Calculated properties

tetragonal SrFeAuP (#129) by r2SCAN+SOC -> orbital magnetic moment of iron with spins along [1 −1 0] 0.060 μB, Fe orbital magnetic moment (spin quantization axis along c) 0.051 μB
monoclinic Cu2HgSnSe2S2 (#5) by r2SCAN meta-GGA -> RMS atomic displacement (Cu, a axis, 298 K) 0.141 Å, rms displacement of Cu along the b axis at 298 K 0.137 Å, r.m.s. amplitude of thermal vibration of Cu along the c-axis at T = 298 K 0.137 Å, RMS atomic displacement (Hg, a axis, 298 K) 0.145 Å, rms displacement of Hg along the b axis at 298 K 0.152 Å, r.m.s. amplitude of thermal vibration of Hg along the c-axis at T = 298 K 0.152 Å
honeycomb lithium iridate by r2SCAN+D4 -> spin moment at the Ir site 0.00 μB; vs experiment: ordered moment = 0.4 μB (for Ir, 5.9 K, neutron powder diffraction)
IrPdAs (P4/nmm), 193Ir Mössbauer spectrum by r2SCAN meta-GGA -> Ir Mössbauer ΔEQ 1.08 mm/s, electric field gradient Vzz at Ir 6.99 ×10²¹ V/m², (Vxx − Vyy)/Vzz at the Ir site 0.00
monoclinic MgZn2O3 (#9) by r2SCAN meta-GGA -> RMS atomic displacement (Mg, a axis, 298 K) 0.081 Å, rms displacement of Mg along the b axis at 298 K 0.080 Å, r.m.s. amplitude of thermal vibration of Mg along the c-axis at T = 298 K 0.080 Å, RMS atomic displacement (Zn, a axis, 298 K) 0.084 Å, rms displacement of Zn along the b axis at 298 K 0.084 Å, r.m.s. amplitude of thermal vibration of Zn along the c-axis at T = 298 K 0.085 Å
orthorhombic HfNiIrPt (#47) by r2SCAN meta-GGA -> electric field gradient Vzz at Hf -6.99 ×10²¹ V/m², magnitude of e²qQ/h at the Hf site 570 MHz, highest Hf NQR frequency 116 MHz
tetragonal Ni12Al3Ge (#123) by r2SCAN+SOC -> magnetic anisotropy energy density 0.022 MJ/m³, magnetic anisotropy energy (MAE) 0.0022 meV per magnetic atom
tetragonal Y2ScZn (#99) by r2SCAN meta-GGA -> ⟨V_Bader⟩(Y) 26.6 Å^3, ⟨V_Bader⟩(Sc) 19.9 Å^3, ⟨V_Bader⟩(Zn) 29.4 Å^3
orthorhombic Ba5P2O2 (#46) by HSE06+SOC -> electrical conductivity per relaxation time σ/τ of the undoped material at 900 K 7.4e-05 ×10¹⁸ per Ω m s
Na6AgBr8 (Fm-3m) by HSE06 hybrid DFT -> computed energy gap 0.3 eV
hexagonal FeAs (iron arsenide) (#194) by r2SCAN+SOC -> As orbital magnetic moment (spin quantization axis along c) 0.002 μB, orbital magnetic moment of arsenic with spins along [120] 0.002 μB
NiPd3Au4 (I4/mmm) by r2SCAN meta-GGA -> magnitude of e²qQ/h at the Au site 57.4 MHz, highest Au NQR frequency 30.7 MHz
monoclinic AgMnO4 (silver permanganate) (#14), Mo-on-Mn substitution (Mo_Mn), reservoirs: phases into which the host would decompose by r2SCAN with HSE06 band edges -> formation energy E_f of the defect with charge +1 for a Fermi level at the top of the valence band 1.38 eV, formation energy E_f of the defect with charge 0 for a Fermi level at the top of the valence band 0.84 eV, formation energy E_f of the defect with charge -1 for a Fermi level at the top of the valence band 1.01 eV
Mn4CuZnC2 (P-6m2) by r2SCAN+SOC -> Zn orbital magnetic moment (spin quantization axis along c) -0.002 μB, orbital moment μL of Zn for spins parallel to the a axis -0.002 μB
tetragonal VCoPt2 (#123) by r2SCAN+SOC -> V orbital magnetic moment (spin quantization axis along c) -0.020 μB, orbital moment μL of V for spins parallel to the a axis -0.005 μB, orbital moment μL of Co for spins parallel to the a axis 0.054 μB, orbital moment μL of Pt for spins parallel to the a axis 0.046 μB
monoclinic Ta2CoP (#11) by r2SCAN+SOC -> orbital magnetic moment of cobalt with spins along [1 0 0.57] 0.041 μB